Within r2SCAN, ordered In0.5Al0.5BO3 [R-3] is found to have a high-frequency dielectric constant ε∞ (r2SCAN) of 3.27.

Within r2SCAN, CaSeO4 [Imma] is found to have a high-frequency dielectric constant ε∞ (r2SCAN) of 2.81.

Within r2SCAN, BaCeN2 [P63/mmc] is found to have a high-frequency dielectric constant ε∞ (r2SCAN) of 9.56.

In2GeTe4 [I-4] was studied in r2SCAN, where its high-frequency dielectric constant ε∞ (r2SCAN) equals 10.83.

LaF3 [Pm-3n] was studied in r2SCAN, where its high-frequency dielectric constant ε∞ (r2SCAN) equals 3.03.

Within r2SCAN, BaCl2 [P42/mnm] is found to have a high-frequency dielectric constant ε∞ (r2SCAN) of 2.46.

NaNbO3 [C2/c] was studied in r2SCAN, where its high-frequency dielectric constant ε∞ (r2SCAN) equals 3.30.

AuPS4 [P-1] was studied in r2SCAN, where its high-frequency dielectric constant ε∞ (r2SCAN) equals 5.84.

MgSiO3 ilmenite was studied in r2SCAN, where its high-frequency dielectric constant ε∞ (r2SCAN) equals 3.00. When MgSiO3 (Pbca) is measured, the electronic permittivity is 2.66 (along c, 60 K, polarised infrared reflectance).

TlGaSe2 [C2/c] was studied in r2SCAN, where its high-frequency dielectric constant ε∞ (r2SCAN) equals 7.29.

LiTlBr4 [P21/c] was studied in r2SCAN, where its high-frequency dielectric constant ε∞ (r2SCAN) equals 3.97.

PON [P-6] was studied in r2SCAN, where its high-frequency dielectric constant ε∞ (r2SCAN) equals 2.74.

Within r2SCAN, ordered Ga0.5Al0.5Te0.5S0.5 [P63mc] is found to have a high-frequency dielectric constant ε∞ (r2SCAN) of 6.93.

BiHg3Se4Br [P63mc] was studied in r2SCAN, where its high-frequency dielectric constant ε∞ (r2SCAN) equals 9.15.

AlPO4 [P2] was studied in r2SCAN, where its high-frequency dielectric constant ε∞ (r2SCAN) equals 2.29. Experiment gives AlPO4 (P3221) an electronic permittivity of 2.32 (in the basal plane, optical value quoted from Weber's handbook).

Within r2SCAN, NaTlBr4 [P212121] is found to have a high-frequency dielectric constant ε∞ (r2SCAN) of 3.85.

Within r2SCAN, BaScInTe4 [I-4] is found to have a high-frequency dielectric constant ε∞ (r2SCAN) of 7.27.

CsCuTe4 [P212121] was studied in r2SCAN, where its high-frequency dielectric constant ε∞ (r2SCAN) equals 13.69.

RhTaO4 [I41md] was studied in r2SCAN, where its high-frequency dielectric constant ε∞ (r2SCAN) equals 7.59.

Li2InGaSe4 [I-4] was studied in r2SCAN, where its high-frequency dielectric constant ε∞ (r2SCAN) equals 5.36.

Within r2SCAN, NaSbO3 [Ima2] is found to have a high-frequency dielectric constant ε∞ (r2SCAN) of 2.81.

Within r2SCAN, CsBaBi [Pnma] is found to have a high-frequency dielectric constant ε∞ (r2SCAN) of 6.89.

Within r2SCAN, Ca2Bi2O2Se3 [C2/m] is found to have a high-frequency dielectric constant ε∞ (r2SCAN) of 9.41.

SrAgCuSiSe4 [I-4] was studied in r2SCAN, where its high-frequency dielectric constant ε∞ (r2SCAN) equals 7.17.

GeS2 [Cc] was studied in r2SCAN, where its high-frequency dielectric constant ε∞ (r2SCAN) equals 5.80.

Within r2SCAN, α-Bi2O3 [P21/c] is found to have a high-frequency dielectric constant ε∞ (r2SCAN) of 5.92.

Within r2SCAN, orthorhombic antiperovskite Ba3SiO is found to have a high-frequency dielectric constant ε∞ (r2SCAN) of 13.79.

Within r2SCAN, BiOF [I-4] is found to have a high-frequency dielectric constant ε∞ (r2SCAN) of 3.74.

Within r2SCAN, NbO(PO4) [I-4m2] is found to have a high-frequency dielectric constant ε∞ (r2SCAN) of 4.60.

BaCO3 [R-3c] was studied in r2SCAN, where its high-frequency dielectric constant ε∞ (r2SCAN) equals 2.55.

CaB2O4 [P21] was studied in r2SCAN, where its high-frequency dielectric constant ε∞ (r2SCAN) equals 3.02.

SrO2 [P1] was studied in r2SCAN, where its high-frequency dielectric constant ε∞ (r2SCAN) equals 3.30.